Computed values

DFT (PBEsol) run on Nb3Ir in Pm-3n, Au substituting for Ir, 1 in 8 finished: energy of substitution = 1.19 eV
DFT (PBE) run on GaAlO3 in Pmn2_1 finished: computed Eg (direct) = 2.534 eV [experiment: GaAlO3 (alloy, R-3c): band gap = 6.45 eV (film, XPS energy-loss onset)]
LAK run on ordered Sc0.5In0.25Al0.25N in Cm, hafnium atom occupying a scandium lattice site (site 1 of 2), Hf doping level: 25% finished: computed largest energy gap near the Fermi level = 1.794 eV, computed E_LUMO − E_HOMO = 0.000 eV
DFT (LDA) run on zinc-blende CdSe in F-43m finished: volume = 27.0 Å³/atom [experiment: CdSe (P63mc): volume = 28.05 Å³/atom (diffraction)]
DFT (PBE) run on GaAlSb2 in Cm, (010) surface, 8.4 Å film finished: vacuum work function = 4.48 eV
DFT (PBEsol) run on Cr2S3 (chromium sesquisulfide) in R-3 finished: computed largest energy gap near the Fermi level = 0.248 eV, computed E_LUMO − E_HOMO = 0.248 eV [experiment: band gap = 0.98 eV (powder, UV-Vis absorption)]
PBE0@PBE run on InYAl2N4 (11-20) in P3m1, film 8.5 angstroms in thickness finished: computed Eg (direct) = 3.047 eV
PET-MAD-S 1.6 (machine-learned potential) run on rock-salt potassium chloride finished: volume = 31.1 Å³/atom [experiment: volume = 30.94 Å³/atom (diffraction)]
DFT (PBEsol) run on β-tin nitride (0001), film 6.9 angstroms in thickness finished: E_vac − E_CBM = 5.06 eV
MACE-MPA-0 (machine-learned potential) run on KLi4TaO5 in P-1 finished: volume = 11.5 Å³/atom
DFT (PBE) run on PtSeTe (11-20) in P3m1, film 9.8 angstroms in thickness finished: DOS near EF (about ±0.2 eV) = 0.288 states/eV per atom
PBE+D3(BJ) run on CuNi2I6 in C2/m, two-dimensional (2D) nanosheet, 1 monolayer (remark: not the ground state) finished: magnetic moment = 0.39 Bohr magnetons per atom
r2SCAN+SOC run on vacancy-ordered double perovskite Rb2WCl6 in Fm-3m (remark: doubtful: the average over energy may be far from the value at the Fermi level itself, and can even change the other way) finished: DOS near EF (about ±0.4 eV) = 0.663 states/eV per atom
PET-OMat-S (machine-learned potential) run on Ni5Te8 in P-3m1, cobalt atom occupying a nickel lattice site (site 3 of 3), 1 of 10 replaced finished: energy of substitution = -0.01 eV
DFT (PBEsol) run on Pd (palladium) in Fm-3m, (111) face, film 9.0 angstroms in thickness finished: vacuum work function = 5.41 eV [experiment: work function = 5.67 eV ((111) face, from a review of measurements)]
HSE06@PBE run on 2H beta-gallium selenide finished: computed Eg (direct) = 1.596 eV [experiment: smallest direct gap = 1.97 eV (powder, diffuse reflectance)]
DFT (PBEsol) run on TiO2 in Pnma, (001) surface, 9.0 Å film finished: surface formation energy = 0.79 J m-2 [experiment: TiO2 (rutile, P42/mnm): mean surface energy = 2.2 J/m² (calorimetry)]
PET-OMAD-S (machine-learned potential) run on ordered Sn0.125Si0.375Ge0.5 in Pmm2, neutral tin antisite on the germanium site (next to 4 Si), 32-atom simulation cell, with respect to the elemental phases finished: formation enthalpy = 0.30 eV
RPBE run on HfVMo2 in P2/m, tantalum atom occupying a vanadium lattice site, Ta doping level: 12.5% finished: DOS near EF (about ±0.4 eV) = 1.015 states/eV per atom
DFT (PBEsol) run on Sn2SiGeO8 in Pmmm (remark: doubtful) finished: ε∞ (isotropic average) = 4.426, static refractive index n(0) averaged over directions = 2.104
DFT (PBE) run on ordered SnGe0.5Si1.5N4 in Imm2 finished: a-axis lattice constant = 5.895 Å, unit cell dimension b = 5.947 Å, c-axis length = 8.322 Å
HSE06@PBE run on ε-Bi2O3 in Pccn, (001) surface, 5.6 Å film finished: computed Eg (direct) = 2.534 eV [experiment: bulk Bi2O3 (β, tetragonal, P-421c): band gap = 2.58 eV]
DFT (LDA) run on ordered MoS0.5Te1.5 in P3m1, neutral molybdenum vacancy (next to 3 S and 3 Te), 24-atom supercell (remark: doubtful) finished: net μ_spin per cell = 0.000 μ_B
rev-vdW-DF2 run on ZrSn2Se6 in C2/m, two-dimensional (2D) nanosheet, 2L finished: E_vac − E_CBM = 5.84 eV